Calculated properties

According to PET-OMat-S (machine-learned potential), hexagonal ZrMoN₂ (space group #187) (remark: without LO-TO splitting) has an ω_max(Γ) of 560 1/cm.

According to PBE+D3(BJ), trigonal TaMoS₃Se (space group #156) (+3% biaxial strain in the (0001) plane) has an εzz (z normal to the (0001) plane) of -0.898 %.

At the LDA level, orthorhombic RuCo₃NiSi₁₀ (space group #44) (remark: doubtful: it includes the strain energy of another functional's geometry) shows a formation energy from the elements of -0.53 eV atom⁻¹.

At the GGA-PBEsol level, Cs2Rb2NCl (space group Pm) (remark: doubtful) shows a DOS near EF (about ±0.4 eV) of 0.257 states/eV per atom.

At the GFN1-xTB (tight binding) level, Ge-IV shows a V/N of 22.6 Å3/atom. Experimentally, Ge (Fd-3m) has a volume of 22.63 Å³/atom (diffraction).

At the GGA-PBE level, orthorhombic Pt₂NiGe₂ (space group #38) (at 2.5 GPa) shows a length of lattice vector a of 7.508 Å, a unit-cell edge length b of 3.430 Å, a c-axis lattice parameter of 11.89 Å, a D_calc of 12.88 g/cm3, an avg. NN distance rNN of 2.489 Å and a shortest Ge–neighbor distance in the first coordination shell of 2.443 Å.

At the GGA-PBEsol level, BaHg2Si2Te7 (space group Pc) shows a formation energy from the elements of -0.30 eV atom⁻¹.

At the GGA-PBEsol level, rhombohedral SrAl₂B₂O₇ (space group #155) (on the lattice of BaAl2B2O7) (remark: doubtful) shows a harmonic mean of the directional hole effective masses of 4.816 m₀.

According to LDA, hexagonal FeTaS₂Te₂ (space group #187) has a formation energy from the elements of -0.33 eV atom⁻¹.

According to r²SCAN, monoclinic InCr₂SbO₈ (space group #15) has a largest on-site spin moment of 2.130 μB.

At the Stillinger-Weber (force field) level, rhombohedral Cd₂SSe (space group #160) (-1% biaxial strain in the (0001) plane) shows a lowest zone-centre optic mode frequency (negative when imaginary) of 85.02 1/cm.

At the MACE-MPA-0 (machine-learned potential) level, Al2AsSb (space group R3m) (-1.5% uniaxial strain along [0001]) shows a V/N of 26.2 Å3/atom.

According to PET-MAD-S 1.6 (machine-learned potential), monoclinic InGaAs₂ (space group #8) has a formation energy from the elements of -0.39 eV atom⁻¹.

According to GGA-PBE, orthorhombic SnGeSi₂O₈ (space group #47) has a calculated minimum direct band gap of 2.368 eV.

At the PBE0@PBE level, rhombohedral NaLiNb₂O₆ (space group #146) shows a calculated minimum direct band gap of 5.790 eV.

According to GGA-PBEsol, BP (space group Fm-3m) has a V/N of 9.9 Å3/atom. As measured, BP (F-43m) has a volume of 11.77 Å³/atom (diffraction).

According to GGA-PBE, BaPbZr2O6 (space group P4/mmm) (+3% uniaxial strain along [110]) (remark: doubtful) has a harmonic mean of the directional hole effective masses of 1.569 m₀.

At the GGA-PBE level, Si2GeO6 (space group C2) (+1.5% uniaxial strain along [100], other dimensions held) (remark: doubtful) shows a harmonic mean of the directional hole effective masses of 3.528 m₀.

According to LDA, trigonal In₂SeS (space group #156) (at 4.5 GPa) has a calculated electronic band gap of 0.61 eV.

According to GGA-PBEsol, orthorhombic Sc₅In₂N₇ (space group #71) (Immm order with 43% unlike pairs) has a V/N of 11.6 Å3/atom.

According to r²SCAN+D3(BJ), trigonal ZrSnS₃Se (space group #156) (-0.75% biaxial strain in the (0001) plane) has a harmonic mean of the directional hole effective masses of 0.334 m₀, an energy difference ΔE with respect to the unstrained lattice of 1.365 meV per atom and a mean in-plane stress σ∥ (positive = tensile) of -1.197 GPa.

At the PBE+U level, Ag4Mn3NiO8 (space group C2/m) shows a largest on-site spin moment of 3.940 μB.

At the LDA level, orthorhombic TiMo₆ (space group #69) (-2.4% biaxial strain in the (010) plane) shows a DOS near EF (about ±0.2 eV) of 0.677 states/eV per atom.

According to GGA-PBE, hexagonal BaZrS₃ (space group #194) has a D_calc of 4.171 g/cm3, an avg. NN distance rNN of 2.742 Å, a length of lattice vector a of 6.910 Å, a c-axis lattice parameter of 6.254 Å and a mean distance between the sulfur site and the 2 closest atoms of 2.564 Å.

At the GGA-PBEsol level, tetragonal ScNbSn₄ (space group #97) (-1.5% biaxial strain in the (110) plane) shows an εzz (z normal to the (110) plane) of 0.978 %.

At the GGA-PBEsol level, monoclinic Bi₂ScIn₃N₆ (space group #5) shows a calculated minimum direct band gap of 0.506 eV.

At the MACE-MPA-0+D3(BJ) (machine-learned potential) level, trigonal Mg₃Sb₂ shows a V/N of 25.6 Å3/atom. Experimentally, it has a volume of 26.18 Å³/atom (diffraction).

At the EAM (force field) level, orthorhombic WMo₃ (space group #51) (+3.6% uniaxial strain along [001], other dimensions held) shows an energy difference ΔE with respect to the unstrained lattice of 27.34 meV per atom and a σ (uniaxial, tension positive) of 15.00 GPa.

At the GGA-PBEsol level, coesite (SiO₂) (-3% biaxial strain in the (001) plane) shows an energy difference ΔE with respect to the unstrained lattice of 13.07 meV per atom and a mean in-plane stress σ∥ (positive = tensile) of -6.264 GPa.

At the r²SCAN level, ScTaO4 (space group I-4m2) (-3% uniaxial strain along [100]) (remark: doubtful) shows an electron effective mass of 0.52 m₀.

At the GW (G0W0 from PBEsol) level, hexagonal BiTeCl (space group #186) shows a calculated minimum direct band gap of 1.727 eV. When BiTeCl (P63mc) is measured, the band gap is 0.77 eV (an absorption edge that doping may raise slightly, at 5 K, by infrared transmission, on thin flakes).

At the GGA-PBE level, cubic CdZnIn₄O₈ (space group #216) shows an electron effective mass of 0.16 m₀.